Computed values

According to r2SCAN+rVV10, RhOSe in No. 2 has a density of 7.36 g/cc, an energy above the convex hull of competing phases of 103 meV atom⁻¹, an E_coh of 4.45 eV/atom and a density of states at the Fermi energy of 0.38 per eV per atom. According to r2SCAN+rVV10, TiSn₂O₄ in No. 135 (NM calculation) has a calculated energy gap of 1.18 eV. In experiments on TiSn2O4 (P42/mbc), the band gap is 1.5 eV (powder, surface photovoltage spectroscopy). According to r2SCAN+rVV10, a (1 1 1)-oriented surface of chalcopyrite-type zinc tin antimonide (remark: may be polar) has a surface energy of 0.70 J/m2. At the the RPA on a reaction (on r2SCAN's orbitals) level, KLaRuH₆ in No. 216 (reaction: release_H2) shows an energy required to liberate one H₂ molecule at the RPA level of 1.00 eV per molecule. At the r2SCAN meta-GGA level, ThCr₂Si₂C in No. 123 (remark: the magnetic order is undecided) shows a net magnetization of 0.00 Bohr magnetons per atom. According to r2SCAN meta-GGA, Mg₂Ru₂O₇ in No. 98 has a calculated energy gap of 0.62 eV. According to r2SCAN meta-GGA, YFeC₂ in No. 38 has a site magnetic moment (max.) of 1.80 μB, a spontaneous magnetization of 0.00 T, an absolute spin polarisation at the Fermi level of 0.00 % and an energy by which FM order is favored over the best competing order of -32.9 meV per magnetic atom. At the r2SCAN meta-GGA level, a (11-21)-oriented surface of V₃Co₃GaGe₂ in No. 189 shows a surface energy of 1.88 J/m2.